Within DFT (r2SCAN), Ca3 Mg1 O4 (space group I$\bar{4}$3m) is found to have a calculated density of 3.41 g/cm3, an energy relative to the most stable decomposition products of 71 meV/atom and a cohesive energy of the solid of 5.50 eV atom⁻¹.
Within the study of doping limits (r2SCAN+rVV10, against HSE06's band edges), Cs2 Cu2 I6 Mg1 (space group P2$_{1}$/m) is found to have an E$_{C}$ − E$_{F}$ at the n-type doping limit of 2.47 eV.
Within DFT (r2SCAN), the (312) surface of PdSe (space group P42/m) is found to have an electron work function of 5.11 eV.
LiTeO3 (space group R3) was studied in r2SCAN+rVV10, where its formation enthalpy equals -1.46 eV atom⁻¹.
Within DFT (r2SCAN), a Be3 Mo2 Si1(221) slab (space group P4$_{3}$32) is found to have a γ$_{surf}$ of 2.67 J/m2.
As2 Ca1 Mg2 (space group P$\bar{3}$m1) was studied in evGW0, where its theoretical energy band gap equals 2.61 eV.
Br18 Cs6 In1 Pb5 (space group P$\bar{1}$) was studied in HSEsol, where its net magnetization equals 0.00 μB/atom.
O8 P2 Pb1 Zn2 (space group P2$_{1}$/c) was studied in DFT (r2SCAN), where its rigidity modulus equals 19 GPa and its Young's modulus of elasticity equals 52 GPa.
Within RPBE, a C8 Sn5 Ta4 Ti8(0001) slab (space group P$\bar{6}$m2) (slab: large) is found to have a H adsorption energy (RPBE) of 0.30 eV.
Within PET-MAD, the (010) surface of Mo4O7 (space group P-1) is found to have an E$_{ads}$(H$_{2}$, molecular) (MLIP energies and geometries) of -0.66 eV.
Within DFT (r2SCAN), As1 I4 Rb1 Sr3 (space group P2$_{1}$/m) is found to have a rigidity modulus of 8 GPa and a Young's modulus of elasticity of 19 GPa.
In4AsP3 (space group P63mc) was studied in hybrid DFT (HSE06), where its theoretical energy band gap equals 1.21 eV.
a Be4 Cu1 Pt1(210) slab (space group F$\bar{4}$3m) was studied in DFT (r2SCAN), where its electron work function equals 4.58 eV.
Within DFT (r2SCAN), Ac3 Cu3 P4 (space group R$\bar{3}$m) is found to have a volume of 22.5 A^3/atom.
Within DFT (r2SCAN), Al1 Ga1 Rb1 S4 Tl1 (space group C2/c) is found to have a net magnetization of 0.00 μB/atom.
corundum-type Mg$_{4}$Ta$_{2}$O$_{9}$ was studied in r2SCAN+rVV10, where its volume equals 10.7 A^3/atom. As measured, it has a volume of 10.82 Å³/atom (diffraction).